* O2Si (P6322): r²SCAN V/N 15.7 A^3/atom; vs experiment: O2Si (P3121): volume = 12.58 Å³/atom (diffraction)
* Ag2CuSn (Pmn21), (100)-oriented surface, slab thickness = 4.6 Å: GGA-PBEsol workfunction 4.54 eV
* Al6Ni2TaTi3 (P2/m): GGA-PBE (remark: doubtful: it includes the strain energy of another functional's geometry) ΔHf -0.42 eV atom⁻¹
* Sn2GeSeTe2 (P3m1), (11-20) surface, 4.3 Å film: LDA E_vac − E_VBM 4.89 eV
* N5Sc4Y (C2/m): HSE03 calculated maximum bandgap in the neighbourhood of the Fermi energy 0.791 eV, calculated HOMO-LUMO energy gap ΔEHL 0.791 eV
* Li2O (Fm-3m), (111)-oriented surface, slab thickness = 13.4 Å: GGA-PBE surface energy γ 0.53 J/m2
* α-Sn (Fd-3m), neutral monovacancy (V(Sn)), 32-site supercell, all Δμ = 0 relative to the elemental phases: MACE-MPA-0 (machine-learned potential) formation energy 1.01 eV; vs experiment: Sn (I41/amd): vacancy formation energy = 0.51 eV (assignment to single vacancy uncertain)
* InSbTe3 (R3m): PBE+D3 calculated band-gap energy 0.00 eV
* HfO4Sn (P21/m), neutral Hf vacancy (V(Hf)), 24-atom supercell: optB88-vdW total spin magnetic moment of the cell 4 μ_B, largest local magnetic moment (spin contribution) 0.709 μ_B
* alpha-Cl2Mg: PBE+D3(BJ) ΔHf -2.00 eV atom⁻¹; vs experiment: formation enthalpy = -641.7 kJ/mol (298 K, reviewed thermochemical data)
* Li3Cl2I (I4/mmm), (100) surface, 5.8 Å film: GGA-PBEsol (remark: doubtful: the cell's symmetry or starting geometry may have kept it from a lower structure) average nearest-neighbor distance 2.541 angstrom, vertical distance between the film's topmost and bottommost nuclei 4.238 angstrom, minimum atomic pair distance r_min 2.419 angstrom
* ordered CoGe0.5Si0.5 (P21): LDA ΔHf -0.53 eV atom⁻¹